Calculations on K2Te (space group Fm-3m) with LDA yield a mean atomic volume of 41.7 Å^3/atom. In the lab, it shows a volume of 45.15 Å³/atom (diffraction).

Calculations on InGaS2 (space group P-6m2) (-3.6% uniaxial strain along [0001]) with PET-OMAD-S+D3(BJ) (machine-learned potential) yield a mean atomic volume of 21.7 Å^3/atom.

With PBE, we obtain for PbCd₂F₆ (space group I4/mmm) (+3% biaxial strain in the (001) plane) a strain perpendicular to the (001) plane of -2.103 %.

Calculations on ordered Hf₀.₅Zr₀.₅O₂ (space group P4̄m2) (-1% uniaxial strain along [001]) with PET-OMAD-S (machine-learned potential) yield a mean atomic volume of 10.9 Å^3/atom.

Calculations on SnPbS2 (space group R-3m) with PBEsol yield a D_calc of 6.560 g cm⁻³, an average nearest-neighbor distance ⟨d_NN⟩ of 2.895 Å, a unit-cell edge length a of 4.117 Å, a lattice parameter c of 20.18 Å and a mean bond length between the Pb site and its 6 nearest neighbours of 2.946 Å. When SnPbS2 (teallite, Pnma) is measured, the density is 6.4 g/cm³.

Calculations on LiInBr₄ (space group Cmmm) with LDA yield a conduction-band effective mass of 0.27 mₑ.

Calculations on TiSn2S4Se2 (space group P-3m1) with PET-MAD-S 1.6+D3(BJ) (machine-learned potential) yield a softest optical mode frequency at q = 0 (negative if unstable) of 20.89 cm⁻¹.

With PBE, we obtain for Sr₂HfRuO₆ (space group I4/m) a mean atomic volume of 13.2 Å^3/atom.